## InP, -2% strain applied along the [110] axis
GFN1-xTB (tight binding) results
energy difference ΔE with respect to the unstrained lattice: 2.413 meV atom⁻¹
σ_uniaxial (tensile > 0): -1.464 GPa

## Hf2PtNiSi2 [P21/m]
PBE results
remark: doubtful: it includes the strain energy of another functional's geometry
formation energy from the elements: -0.98 eV per atom

## BiPd [#221]
SCAN results
remark: doubtful: it includes the strain energy of another functional's geometry
energy per atom referenced to the Cmc21 structure: 98.12 meV atom⁻¹

## tetragonal AsCuMn, -1.5% equibiaxial strain in (001)
PBE results
total magnetic moment per atom: 0.00 μB/atom

## ordered Mg0.25Zn0.75O [#156], -2.4% equibiaxial strain in (0001)
PBEsol results
direction-averaged hole mass mh (harmonic mean): 0.770 m_e
energy difference ΔE with respect to the unstrained lattice: 9.706 meV atom⁻¹
average in-plane stress (σxx + σyy)/2 (tensile > 0): -5.377 GPa

## MgMnS2 [#12], shear strain of +2.25% between the [001] and [010] directions
LDA results
max. atomic spin moment ms: 4.542 Bohr magnetons

## Al2As3Ga [#156], +0.8% strain applied along the [1-100] axis
PBEsol results
direction-averaged hole mass mh (harmonic mean): 0.183 m_e
energy difference ΔE with respect to the unstrained lattice: 0.466 meV atom⁻¹
σ_uniaxial (tensile > 0): 0.860 GPa

## CdPbTe2 [#123], 1.5 GPa
BLYP results
volume per atom: 33.6 Å^3/atom

## CdI2, sheet, +4% biaxial strain in its plane
MACE-MPA-0 (machine-learned potential) results
remark: without LO-TO splitting
highest optical phonon frequency at Γ: 120 cm-1

## Ge2HfNiSi2 [#5], 5 GPa
r2SCAN results
volume per atom: 14.8 Å^3/atom

## TiCuAl2 [R3m]
EAM (force field) results
elastic stiffness constant C44: 27.38 GPa
polycrystalline Poisson's ratio ν (Hill average): 0.333
longitudinal sound speed in the polycrystalline material: 5.372 km s⁻¹
polycrystalline shear wave velocity: 2.686 km s⁻¹
θD from the mean sound velocity: 356.6 K

## ordered W0.75Mo0.25S1.75Te0.25, sheet, +1.2% in-plane biaxial strain
HSE06@PBE results
calculated Eg: 1.89 eV

## ordered In0.4Ga0.2Al0.4P [#160], +0.5% equibiaxial strain in (10-10)
PBEsol results
direction-averaged hole mass mh (harmonic mean): 0.240 m_e
energy difference ΔE with respect to the unstrained lattice: 0.513 meV atom⁻¹
average in-plane stress (σxx + σyy)/2 (tensile > 0): 0.737 GPa

## ordered Hf0.5Zr0.5SnO4 [#6]
PBE results
remark: doubtful: it includes the strain energy of another functional's geometry
formation energy from the elements: -2.36 eV per atom

## MoPtS4 [#74]
PBEsol results
volume per atom: 19.5 Å^3/atom

## Sn4AsF4Cl [Cm], at 1.5 GPa
rev-vdW-DF2 results
a: 9.222 Å
b: 7.502 Å
lattice parameter c: 5.747 Å
mass density: 5.531 g/cm^3
⟨dNN⟩: 2.336 Å
shortest As–X distance (X in the first shell): 2.703 Å

## AlH4Tl [#123]
r2SCAN results
me*: 0.29 m_e

## As2CoMnSr [#119], +1.6% equibiaxial strain in (001)
PBEsol results
density of states within about 0.2 eV of the Fermi energy: 0.564 states/eV per atom
average in-plane stress (σxx + σyy)/2 (tensile > 0): 1.104 GPa

## Li2ZrTeO6 [R3]
PBEsol results
mass density: 5.077 g/cm^3
a: 5.176 Å
experimental value: a = 5.172, c = 13.847 Å (powder XRD)

## C2Na2Pd [#164]
LDA results
me*: 0.20 m_e

## AgCuPdSn [#216]
PBEsol results
volume per atom: 15.9 Å^3/atom

## Ni2Pd [#164], +2% axial strain along [0001] at fixed cross-section
PBEsol results
⟨dNN⟩: 2.496 Å
shortest Pd–X distance (X in the first shell): 2.600 Å
longest Pd–neighbour distance in the first coordination sphere: 2.647 Å

## PW [#187]
PBEsol results
volume per atom: 14.3 Å^3/atom
experimental value: PW (Pnma): volume = 14.39 Å³/atom (diffraction)

## SiTi [#65], +1.6% (010) biaxial strain, out-of-plane dimension fixed
PBE results
lowest zone-center optical phonon frequency (negative if imaginary): 127.2 cm-1

## ordered Cd0.75Zn0.25Se [#65]
AM05 results
formation energy from the elements: -0.44 eV per atom

## CaSnMoO6 [P312]
MACE-MPA-0 (machine-learned potential) results
volume per atom: 13.9 Å^3/atom

## Cu3Fe5 [#139]
EAM (force field) results
G_VRH: 32.45 GPa
isotropic Young's modulus in the Voigt–Reuss–Hill (VRH) scheme: 89.28 GPa
elastic stiffness constant C11: 205.4 GPa
elastic stiffness constant C12: 40.87 GPa
elastic stiffness constant C13: 111.6 GPa
elastic stiffness constant C33: 140.0 GPa

## CPbSnV [#25]
PBE+D3(BJ) results
formation energy from the elements: 0.66 eV per atom

## Ni3PdSi2 [#164]
PBE results
formation energy from the elements: -0.50 eV per atom

## O4ScTa [#4]
MACE-MPA-0 (machine-learned potential) results
formation energy from the elements: -3.32 eV per atom

## Ir2Ni3RuSi3 [#38]
PBEsol results
mass density: 11.52 g/cm^3
⟨dNN⟩: 2.297 Å
a: 3.709 Å
b: 9.996 Å
lattice parameter c: 5.799 Å
average Ir-site bond length (15 nearest neighbors): 2.748 Å

## NbCrP [Pnma]
SevenNet-l3i5 (machine-learned potential) results
volume per atom: 13.7 Å^3/atom